SnBi4O7 (P-3m1, #164)
functional: r2SCAN+rVV10
mean atomic volume: 16.5 Å³ per atom

zincblende MgS
functional: HSE
mean atomic volume: 22.7 Å³ per atom
measured: MgS (Fm-3m): volume = 17.61 Å³/atom (diffraction)